## SrAgTeF in P4/nmm
r2SCAN+rVV10 results
mass per unit volume: 6.38 g/cm3
signed distance to the hull of all other phases (positive above): -25 meV atom⁻¹
cohesive energy: 4.30 eV atom⁻¹

## tetragonal BaAl3Si in #107
r2SCAN results
mass per unit volume: 3.64 g/cm3
signed distance to the hull of all other phases (positive above): 48 meV atom⁻¹
cohesive energy: 3.77 eV atom⁻¹
N(E_F): 0.31 per eV per atom

## hexagonal Y2Fe5Ni3B2 in #183
r2SCAN results
mass per unit volume: 7.03 g/cm3
signed distance to the hull of all other phases (positive above): 21 meV atom⁻¹
cohesive energy: 5.11 eV atom⁻¹
N(E_F): 0.39 per eV per atom

## CsHoTe2 in R-3m
r2SCAN+rVV10 results
mass per unit volume: 5.99 g/cm3
signed distance to the hull of all other phases (positive above): -82 meV atom⁻¹

## Zn2GeO4 in R-3
r2SCAN+rVV10 results
mass per unit volume: 4.82 g/cm3
signed distance to the hull of all other phases (positive above): 38 meV atom⁻¹
cohesive energy: 4.46 eV atom⁻¹
observed: density 4.823 g/cm³ (R-3)

## monoclinic Mo11Cr5 in #6
r2SCAN results
mass per unit volume: 9.23 g/cm3
signed distance to the hull of all other phases (positive above): 119 meV atom⁻¹
cohesive energy: 4.84 eV atom⁻¹
N(E_F): 0.35 per eV per atom

## orthorhombic La3InTe6 in #58
r2SCAN results
mass per unit volume: 6.39 g/cm3
signed distance to the hull of all other phases (positive above): 15 meV atom⁻¹
cohesive energy: 4.30 eV atom⁻¹

## C49 TiSi2 in Cmcm
PBEsol results
mass per unit volume: 4.14 g/cm3
signed distance to the hull of all other phases (positive above): -103 meV atom⁻¹
N(E_F): 0.26 per eV per atom
observed: density 3.9 g/cm³ (C49)

## tetragonal Ti5GeSb2 in #140
r2SCAN results
mass per unit volume: 6.57 g/cm3
signed distance to the hull of all other phases (positive above): -23 meV atom⁻¹
cohesive energy: 4.71 eV atom⁻¹
N(E_F): 0.80 per eV per atom

## B1 LiH
r2SCAN results
mass per unit volume: 0.82 g/cm3
signed distance to the hull of all other phases (positive above): -126 meV atom⁻¹
cohesive energy: 2.42 eV atom⁻¹
observed: density 0.78 g/cm³ (288 to 293 K), cohesive energy 2.49 eV per atom (with the zero-point energy taken out)

## cubic CuRh2Te4 in #227
r2SCAN results
mass per unit volume: 7.73 g/cm3
signed distance to the hull of all other phases (positive above): 1 meV atom⁻¹
cohesive energy: 3.81 eV atom⁻¹
N(E_F): 0.46 per eV per atom

## monoclinic AgBSeS in #9
r2SCAN results
mass per unit volume: 5.45 g/cm3
signed distance to the hull of all other phases (positive above): 75 meV atom⁻¹
cohesive energy: 3.86 eV atom⁻¹